{"compound": "cubic intermetallic HoCr2Al20", "space_group": "Fd-3m", "method": "r²SCAN", "average volume per atom [Å^3/atom]": 16.0}
{"compound": "Li2UPd5", "space_group": "I4/mmm", "method": "r²SCAN", "average volume per atom [Å^3/atom]": 15.3}
{"compound": "monoclinic intermetallic TaPd4Cu", "space_group": "C2/m", "method": "r²SCAN", "average volume per atom [Å^3/atom]": 14.7}
{"compound": "tetragonal SrAu2Ge2 (strontium gold germanide)", "space_group": "P4/nmm", "method": "r²SCAN", "average volume per atom [Å^3/atom]": 21.5, "experiment": "SrAu2Ge2 (I4/mmm): volume = 21.05 Å³/atom (diffraction)"}
{"compound": "Cr2UVO8", "space_group": "Cmmm", "method": "r²SCAN+U", "average volume per atom [Å^3/atom]": 10.9}
{"compound": "orthorhombic AgCo(SeO3)2", "space_group": "Pna2_1", "method": "r²SCAN+U", "average volume per atom [Å^3/atom]": 12.9}
{"compound": "rhombohedral BiZnIn2O6 (bismuth zinc indium oxide)", "space_group": "R3", "method": "r²SCAN", "average volume per atom [Å^3/atom]": 12.8}
{"compound": "tetragonal Cs2SeBr2Cl4", "space_group": "I4/mmm", "method": "r²SCAN+rVV10", "average volume per atom [Å^3/atom]": 31.0}
{"compound": "Ni3Zn22", "space_group": "C2/m", "method": "r²SCAN", "average volume per atom [Å^3/atom]": 13.6}
{"compound": "orthorhombic SnWO4 (tin tungsten oxide)", "space_group": "Cmmm", "method": "r²SCAN", "average volume per atom [Å^3/atom]": 11.8, "experiment": "SnWO4 (Pnna): volume = 13.65 Å³/atom (diffraction)"}
{"compound": "tetragonal intermetallic MoPt12Zn3", "space_group": "P4/mmm", "method": "r²SCAN", "average volume per atom [Å^3/atom]": 14.9}
{"compound": "orthorhombic Cs5Au2O (cesium gold oxide)", "space_group": "Cmcm", "method": "r²SCAN", "average volume per atom [Å^3/atom]": 53.4}
{"compound": "orthorhombic Ce2NiPdGe4 (cerium nickel palladium germanide)", "space_group": "Amm2", "method": "r²SCAN", "average volume per atom [Å^3/atom]": 19.6}
{"compound": "monoclinic Pd5Sb2Te2", "space_group": "C2/m", "method": "r²SCAN", "average volume per atom [Å^3/atom]": 21.5}
{"compound": "LaMgPd", "space_group": "Pmma", "method": "r²SCAN", "average volume per atom [Å^3/atom]": 24.5}
{"compound": "BaMg2Pt2", "space_group": "I4/mmm", "method": "r²SCAN", "average volume per atom [Å^3/atom]": 22.7}